1. tetragonal AuPbBi [#107]: r2SCAN+rVV10 magnetic moment 0.00 μB per atom
2. orthorhombic Cs₂AgPdI₅ [#38]: r2SCAN+rVV10 theoretical E_gap 0.76 eV
3. monoclinic K₂ZrF₆ [#15]: r²SCAN magnetic moment 0.00 μB per atom
4. orthorhombic K₂CuBAs₂ [#63]: r²SCAN magnetic moment 0.00 μB per atom
5. phase III KNO₃: HSE06 volume 16.2 A^3/atom; vs experimental value: volume = 15.04 Å³/atom (123 K, diffraction)
6. HgTe2O5 [P21]: an optimally tuned hybrid with spin-orbit coupling theoretical E_gap 3.64 eV
7. monoclinic Pt₂H [#8]: r2SCAN with spin-orbit coupling r2SCAN mean spin splitting at E_F 80 meV
8. hexagonal YAuO₂ [#194]: HSE06 formation enthalpy -2.33 eV per atom
9. cubic LuPt₂In [#225]: PBEsol formation enthalpy -0.91 eV per atom
10. tetragonal La₂ThO₄Se [#123]: r²SCAN volume 18.4 A^3/atom
11. tetragonal LuPb₂ [#139]: r2SCAN+rVV10 density 11.93 g/cm3, decomposition energy (negative if stable) 167 meV per atom, cohesive energy of the solid 3.80 eV per atom, D(E_F) 0.86 per eV per atom
12. tetragonal HgBr [#139]: r2SCAN+rVV10 volume 29.9 A^3/atom; vs experimental value: volume = 30.00 Å³/atom (diffraction)
13. rhombohedral NaAuCd₄As₂ [#166]: PBEsol electrical resistivity due to phonon scattering at room temperature along the least resistive direction 12.49 μΩ-cm, ratio of the largest to the smallest principal resistivity 28.29, 300 K nanowire resistivity for a square cross section 8 nm on a side 30.5 μΩ-cm
14. NaP5 [P21/m]: r²SCAN electronic contribution to the dielectric constant 8.61
15. orthorhombic Y₂(SO₄)₃ [#21]: r²SCAN formation enthalpy -2.26 eV per atom; vs experimental value: Y2(SO4)3 (phase not stated): formation enthalpy = -3952 kJ/mol (298 K)
16. rhombohedral Th₃Pd₂ [#148]: r²SCAN formation enthalpy -0.57 eV per atom